When Ag₃VTe₄ [P-43m, #215] (under biaxial strain of -1% in the (110) plane) is calculated with HSE06 hybrid DFT, the theoretical band gap is 1.33 eV.

We ran HSE06 hybrid DFT on Cu₃VS₃Te [R3m, #160] and found that its theoretical min. direct gap is 2.126 eV.

When chalcopyrite CuAlS₂ [I-42d, #122] (uniaxial strain ∥ [001]: +3%) is calculated with PBEsol+D3(BJ)+U, the V/N is 17.7 Å³/atom. Measurements on unstrained CuAlS2 (I-42d) find a volume of 18.38 Å³/atom (diffraction).

When Cs₃TaS₂Se₂ [Fmm2, #42] is calculated with HSE06 hybrid DFT, the V/N is 40.1 Å³/atom.

We ran HISS on MoW3Se8 [P-6m2] and found that its theoretical band gap is 1.88 eV.

When HfZrN₂ [P6₃/mmc, #194] is calculated with DFT (PBEsol), the V/N is 11.6 Å³/atom.

When LaScTa2O8 [C2] (-1% biaxial strain in the (100) plane) is calculated with DFT-LDA, the theoretical band gap is 3.59 eV.

We ran r2SCAN meta-GGA on In₂Al₃GaAs₄P₂ [Cm, #8] (at 1 GPa) and found that its V/N is 23.5 Å³/atom.

We ran PET-OMat-S (machine-learned potential) on WCo2GeSi2 [P4mm] and found that its V/N is 12.5 Å³/atom.

We ran MN12-SX on Be [P6₃/mmc, #194] (+5.4% shear deformation between [0001] and [11-20]) and found that its electronic density of states near the Fermi level (within about 0.2 eV) is 0.056 states/eV per atom.

When MgZnO₂ [I-42d, #122] is calculated with DFT-LDA, the V/N is 11.6 Å³/atom.

When Sn₃Si₇ [I-4m2, #119] (biaxially strained by -1.5% in the (001) plane, cell otherwise fixed) is calculated with MS1, the electronic density of states near the Fermi level (within about 0.2 eV) is 0.100 states/eV per atom, the strain energy is 6.744 meV/atom and the mean in-plane stress σ∥ (positive = tensile) is -2.942 GPa.

When ZnHg2S3 [Cc] is calculated with r2SCAN meta-GGA, the hole effective mass mh* harmonically averaged over directions is 0.203 m_0.

When TaWSiC₃ [P3m1, #156] is calculated with RPA@PBEsol (remark: doubtful: it includes the strain energy of another functional's geometry), the formation energy is 0.23 eV per atom.

When Mg₃Zn₂O₅ [C2/m, #12] is calculated with r2SCAN meta-GGA, the V/N is 9.5 Å³/atom.

When YLiGa [P6₃/mmc, #194] (at 4 GPa) is calculated with r2SCAN meta-GGA, the mass per unit volume is 4.617 g cm⁻³, the avg. NN distance rNN is 2.753 Å and the mean distance between the lithium site and the 3 closest atoms is 2.578 Å.

We ran HSE06 hybrid DFT on RbLi₂Sb [Fm-3m, #225] and found that its electron effective mass m* is 0.41 m_0.

When MgZr2Sn [I4/mmm] is calculated with HSE06 hybrid DFT (remark: without LO-TO splitting), the ω_max(Γ) is 283 cm⁻¹.

We ran r2SCAN meta-GGA on ZnRhF₆ [R-3, #148] (under biaxial strain of +2.4% in the (0001) plane) and found that its lowest zone-centre optic mode frequency (negative when imaginary) is 128.1 cm⁻¹.

When Zn₃V₂O₈ [P-1, #2] is calculated with r2SCAN meta-GGA, the lattice constant a is 5.247 Å, the b-axis length is 5.276 Å, the lattice constant c is 6.722 Å, the mass per unit volume is 4.426 g cm⁻³ and the avg. NN distance rNN is 1.768 Å. Experiment gives Zn3V2O8 (Cmce) a density of 5000 kg/m³.

We ran rVV10 on TlTaF6 [R-3m] (remark: without LO-TO splitting) and found that its ω_max(Γ) is 656 cm⁻¹.

When PbTe [P6₃/mmc, #194] is calculated with DFT (PBEsol), the lowest zone-centre optic mode frequency (negative when imaginary) is 33.72 cm⁻¹.

We ran r2SCAN meta-GGA on ZrRuFeGe [F-43m, #216] and found that its lowest zone-centre optic mode frequency (negative when imaginary) is 186.6 cm⁻¹.

When KLi₂As [R3m, #160] is calculated with r2SCAN meta-GGA, the formation energy is -0.71 eV per atom.